Mg4As2Te [Fd-3m], carriers: holes
functional: HSE06 with spin-orbit coupling where it matters, at 300 K
density-of-states mass of the holes in HSE06: 1.09 mₑ

ScGeSe [P4/nmm]
functional: r2SCAN+rVV10
volume: 19.4 Å³/atom

Bi$_{4}$Ni$_{6}$O$_{19}$ [I23]
functional: DFT (r2SCAN)
shear modulus: 77 GPa
Young's modulus: 197 GPa

Ag$_{2}$HfO$_{3}$ [C2/m]
functional: hybrid DFT (HSE06)
calculated least direct gap: 2.77 eV
calculated band gap with spin-orbit coupling: 2.68 eV

Cu4Al3Te7 [C2]
functional: DFT (r2SCAN)
magnetic moment: 0.00 μB/atom

InSnF$_{5}$ [C2/c]
functional: HSEsol
calculated band gap: 4.27 eV

tungsten sulfoselenide (WSeS) [R3m]
functional: hybrid DFT (HSE06)
calculated band gap: 1.70 eV
expt.: WSeS (R3m): optical gap = 1.84 eV (film, 1 layer, photoluminescence band centre)

Zr$_{3}$NiSb$_{7}$ [Pnma]
functional: DFT (r2SCAN)
bulk modulus: 95 GPa

NbMo3B5 [I41/amd]
functional: DFT (r2SCAN)
magnetic moment: 0.00 μB/atom

AgNiVO$_{4}$ [P4$_{1}$22]
functional: DFT (r2SCAN)
remark: the magnetic order is undecided
magnetic moment: 0.29 μB/atom

Ti$_{12}$Tl$_{5}$C$_{8}$ [P-6m2], (0001) facet
functional: DFT (r2SCAN)
adsorption energy of whole H2O in r2SCAN: -0.14 eV

Li$_{2}$YBiTe [R-3m]
functional: r2SCAN+D4
formation energy: -0.98 eV/atom

y-yttrium disilicate
functional: DFT (r2SCAN)
electron self-trapping energy: 0.77 eV
depth of the self-trapped electron's level: 3.43 eV
depth of the level of an electron self-trapped on Y: 0.00 eV

Ba3Ni6V2O8(AsO4)4 [P1]
functional: r2SCAN+U
calculated band gap: 3.45 eV

TaMo$_{13}$As [P4/nmm]
functional: DFT-PBEsol
volume: 15.5 Å³/atom

Li$_{8}$Al$_{2}$S$_{7}$ [P-1]
functional: hybrid DFT (HSE06)
calculated least direct gap: 4.51 eV

Ba3PtZrSe2S4 [Cc], K on Ba's site
functional: the study of a defect (r2SCAN, against HSE06's band edges, with one trapped carrier's self-interaction removed)
defect's formation energy in mid-gap, under the growth that favours it: 0.08 eV

silver bismuth sulfide (AgBiS$_{2}$) [Pnma]
functional: DFT (r2SCAN)
formation energy: -0.30 eV/atom
expt.: AgBiS2 (phase not stated): formation enthalpy = -118.6 kJ/mol (298 K, EMF)

Be$_{4}$TeS$_{3}$ [Pmn2$_{1}$], face: (1 0 0)
functional: a search for surface states (r2SCAN)
calculated gap at the face: 3.19 eV

Ba$_{2}$Nd$_{2}$Cd$_{2}$H [I-4]
functional: DFT-PBEsol
bulk modulus: 29 GPa

CuMgBeInTe4 [Pc], interstitial H
functional: the study of a defect (r2SCAN+rVV10, against HSE06's band edges)
defect's formation energy in mid-gap, under the growth that favours it: 1.52 eV

Na$_{2}$B$_{4}$N$_{5}$H [Pnma]
functional: DFT-PBEsol
formation energy: -0.96 eV/atom

ZrTiBCAs [P-3m1]
functional: DFT (r2SCAN)
density: 5.43 g/cm³
energy above competing phases: 261 meV/atom
cohesive energy: 6.21 eV/atom
states at Fermi level: 0.17 per eV per atom

ZrTiTe$_{4}$ [P2/m]
functional: r2SCAN+rVV10
magnetic moment: 0.00 μB/atom